Calculated properties

Within r2SCAN with HSE06 band edges, the point defect H_{O} in ZnInGaO4 [R3m, #160] (site at 0 0 0.36, multiplicity 3, Wyckoff letter a) (remark: further charges may be stable) is found to have an ε(+/0) − Ev of 2.98 eV.
YRuIrGe2 [I-4m2, #119] was studied in r2SCAN meta-GGA, where its principal component of the electric field gradient at the iridium site equals 8.04 ×10²¹ V/m², its iridium electric field gradient (EFG) asymmetry parameter equals 0.00, its abs(CQ) for Ir equals 159 MHz and its frequency of the uppermost Ir NQR line equals 79.3 MHz.
Within r2SCAN + spin-orbit coupling, WNi6Rh [I4/mmm] is found to have an orbital magnetic moment of tungsten with spins along c of 0.021 μB, a W orbital moment for magnetization along [110] of 0.020 μB and a Rh orbital moment for magnetization along [110] of 0.004 μB.
Within r2SCAN meta-GGA, Ca8IrSn2 [C2/m, #12] is found to have a principal component of the electric field gradient at the iridium site of 6.53 ×10²¹ V/m², an iridium electric field gradient (EFG) asymmetry parameter of 0.72, an abs(CQ) for Ir of 129 MHz and a frequency of the uppermost Ir NQR line of 69.8 MHz.
Within r2SCAN meta-GGA, Cs2Hg2F7 [P-1, #2] is found to have an abs(CQ) for Hg of 186 MHz and a frequency of the uppermost Hg NQR line of 93.7 MHz.
Y3Ni8Pt [R3m, #160] was studied in r2SCAN meta-GGA, where its principal component of the electric field gradient at the platinum site equals -0.67 ×10²¹ V/m² and its platinum electric field gradient (EFG) asymmetry parameter equals 0.00.
ZnInGaSe2S2 [C2, #5] was studied in r2SCAN meta-GGA, where its r.m.s. amplitude of vibration of zinc parallel to the a axis at 298 K equals 0.111 Å, its rms displacement of Zn along the b axis at 298 K equals 0.117 Å, its square root of the c-axis mean-square displacement (MSD) of Zn at 298 K equals 0.111 Å, its r.m.s. amplitude of vibration of indium parallel to the a axis at 298 K equals 0.103 Å, its rms displacement of In along the b axis at 298 K equals 0.113 Å and its square root of the c-axis mean-square displacement (MSD) of In at 298 K equals 0.105 Å.
Experiment gives HoNiSb (F-43m) a band gap of 0.15 eV (thermal activation gap). HoNiSb [F-43m] (on the r2SCAN structure) was studied in G₀W₀@r2SCAN (remark: 4f levels left out), where its calculated E_gap equals 0.55 eV.
Within HSE06 + spin-orbit coupling, Sr2Cu2ZnO2Se2 [I4/mmm, #139] is found to have an electrical conductivity per relaxation time σ/τ of the undoped material at 900 K of 5.4e-05 ×10¹⁸ per Ω m s.
Within r2SCAN+rVV10 with HSE06 band edges, P-42m AgIn5Se8 (001) deposited on I4mm Pb2ZrTiO6 (110) [perovskite (100)] (remark: this method missed its lab check) is found to have a conduction-band offset (film minus the substrate) of -2.28 eV.
Within r2SCAN meta-GGA, Ga2GeO4 [Ama2] is found to have a r.m.s. amplitude of vibration of gallium parallel to the a axis at 298 K of 0.088 Å, an rms displacement of Ga along the b axis at 298 K of 0.096 Å, a square root of the c-axis mean-square displacement (MSD) of Ga at 298 K of 0.076 Å, a r.m.s. amplitude of vibration of germanium parallel to the a axis at 298 K of 0.093 Å, an rms displacement of Ge along the b axis at 298 K of 0.092 Å and a square root of the c-axis mean-square displacement (MSD) of Ge at 298 K of 0.088 Å.
Within r2SCAN+rVV10 shifted to the HSE06 gap, Pd2N2F3 [C2/m, #12] is found to have a coefficient of direct absorption for 589 nm light of 24 per μm.
Within r2SCAN meta-GGA, the 197Au Mössbauer spectrum of Ca5Pd2Au2 [Cmce, #64] is found to have a QS(Au) of 0.20 mm/s, a principal component of the electric field gradient at the gold site of 1.85 ×10²¹ V/m² and a gold electric field gradient (EFG) asymmetry parameter of 0.29.
Within HSE06 + spin-orbit coupling, ordered Sn0.5Ge0.5Te [Pnma, #62] is found to have a relaxation-time-normalized electrical conductivity of the undoped crystal parallel to the c axis at 300 K of 0.00051 ×10¹⁸ per Ω m s, a relaxation-time-normalized electrical conductivity of the undoped crystal parallel to the c axis at 600 K of 0.13 ×10¹⁸ per Ω m s and a relaxation-time-normalized electrical conductivity of the undoped crystal parallel to the c axis at 900 K of 1.0 ×10¹⁸ per Ω m s.
PbIr2O6 [P-31m] was studied in r2SCAN meta-GGA, where its principal component of the electric field gradient at the iridium site equals 5.06 ×10²¹ V/m², its iridium electric field gradient (EFG) asymmetry parameter equals 0.00, its abs(CQ) for Ir equals 99.8 MHz and its frequency of the uppermost Ir NQR line equals 49.9 MHz.
monolayer arsenene on Rh(110) was studied in r2SCAN+rVV10 (remark: the sheet didn't stay whole), where its vacuum level with the sheet relative to that without it equals -0.101 eV.
the interface of InAlN (In fraction 0.25) with InGaN (In fraction 0.125), coherently strained to (0001)-oriented ZnO was studied in HSE06 + spin-orbit coupling (remark: the electron barrier from the first layer into the second missed its lab check), where its conduction-band offset (second layer minus the first layer) equals -0.395 eV.
Within r2SCAN meta-GGA, NpPt5Si [P4/mmm, #123] is found to have a principal component of the electric field gradient at the silicon site of 0.72 ×10²¹ V/m².
VPd3Cu2 [P4/mmm] was studied in r2SCAN + spin-orbit coupling, where its magnetocrystalline anisotropy coefficient equals 0.12 MJ/m³ and its MCA energy equals 0.062 meV per magnetic atom.
the I-42d ZnSnP2 (110)/P-4m2 HgCdTe2 (100) [zincblende (110)] interface was studied in r2SCAN+rVV10, where its ideal work of separation equals 0.66 J m⁻² and its interface dipole barrier equals 0.36 eV.
Within r2SCAN meta-GGA, Cs8Ag2HgO [P-1, #2] is found to have a principal component of the electric field gradient at the oxygen site of -0.92 ×10²¹ V/m², an oxygen electric field gradient (EFG) asymmetry parameter of 0.69, an abs(CQ) for O of 0.567 MHz and a frequency of the uppermost O NQR line of 0.158 MHz.
amorphous Ga13In8Se79 was studied in r2SCAN with HSE06's shift, where its calculated Tauc-plot optical bandgap equals 1.484 eV.
monolayer BiOI on a ZrTe2 electrode was studied in r2SCAN+rVV10 with HSE06 band edges (remark: this method failed a lab check: a barrier's change between two contacts, against spectra), where its Schottky barrier Φn equals 0.094 eV.
The 193Ir Mössbauer spectrum of ScMgIr4 [F-43m] was studied in r2SCAN meta-GGA, where its QS(Ir) equals -3.20 mm/s, its principal component of the electric field gradient at the iridium site equals -20.7 ×10²¹ V/m² and its iridium electric field gradient (EFG) asymmetry parameter equals 0.00.